Sr3MgO4 (space group Pm-3m) by DFT-HSE06 -> computed band-gap energy 3.47 eV
rhombohedral bismuth nickelate (space group R3c, no. 161) by DFT-HSE06 -> computed band-gap energy 0.00 eV [measured: BiNiO3 (triclinic distorted perovskite, P-1): band gap 1.1 eV (powder, soft X-ray emission and absorption)]
hexagonal chromium tin oxide (CrSnO2) (space group P63/mmc, no. 194), spins up-down-up-down by DFT-HSE06 -> computed band-gap energy 0.00 eV
CuH3NBr (space group P21) by DFT (LDA) -> computed band-gap energy 1.01 eV
rhombohedral Al4BN4P (space group R3m, no. 160), at 1 GPa by MS-PBEl -> computed band-gap energy 0.00 eV
orthorhombic rubidium cadmium germanide (Rb2CdGe) (space group Cmcm, no. 63), on the lattice of Rb2CdPb by TASK -> computed band-gap energy 0.90 eV
Hf5Ga3 (space group P63/mcm), on the lattice of Y5Ga3 by DFT-r2SCAN -> computed band-gap energy 0.00 eV
orthorhombic CdHg4SSe3Te (space group C2221, no. 20), +2% biaxial strain in the (010) plane, other dimensions held by DFT-r2SCAN -> computed band-gap energy 0.00 eV